Hf2CuB2 in Cmmm by PET-OMAD-S (machine-learned potential) -> atomic volume 12.5 Å3/atom
hexagonal BaCdOS in P63mc, no. 186 by DFT-PBEsol -> atomic volume 23.2 Å3/atom
tetragonal AgAlSiS4 in I-4, no. 82, -0.5% equibiaxial strain in (001) by DFT-r2SCAN -> atomic volume 22.0 Å3/atom
Rb2MnI4 in I4/mmm by DFT-PBEsol -> atomic volume 40.9 Å3/atom
FeB-type LaSi by PET-OMat-S (machine-learned potential) -> atomic volume 25.6 Å3/atom [observed: volume = 25.16 Å³/atom (diffraction)]
CsKRbIrH6 in F-43m by DFT-HSE06 -> atomic volume 16.9 Å3/atom
rhombohedral Ag2SnSb2 in R-3m, no. 166 by DFT-r2SCAN -> atomic volume 24.6 Å3/atom
CuAu-I-type MnPd, -0.5% equibiaxial strain in (001) by DFT-r2SCAN -> atomic volume 14.8 Å3/atom [observed: unstrained MnPd (P4/mmm): volume = 14.84 Å³/atom (diffraction)]
orthorhombic Sc3Se2S in Immm, no. 71, under uniaxial strain of +1% in the [001] direction by DFT-PBEsol -> atomic volume 18.9 Å3/atom
monoclinic RhPt5 in C2/m, no. 12 by optPBE-vdW -> atomic volume 15.6 Å3/atom
tetragonal AlIrZn2 in I-4m2, no. 119 by r²SCAN-L -> atomic volume 13.9 Å3/atom
trigonal Ga2AlP2As in P3m1, no. 156, +1.2% equibiaxial strain in (0001) by MS0 -> atomic volume 21.6 Å3/atom
NiNb in P21/m by DFT-HSE06 -> atomic volume 14.0 Å3/atom
trigonal GeSiC in P3m1, no. 156, at a pressure of 1.5 GPa by PET-OMat-S (machine-learned potential) -> atomic volume 14.1 Å3/atom
triclinic Pb2CdS2Se in P1, no. 1 by MS1 -> atomic volume 27.4 Å3/atom
tetragonal Cu2GaBSe4 in I-4, no. 82 by SevenNet-l3i5+D3(BJ) (machine-learned potential) -> atomic volume 19.1 Å3/atom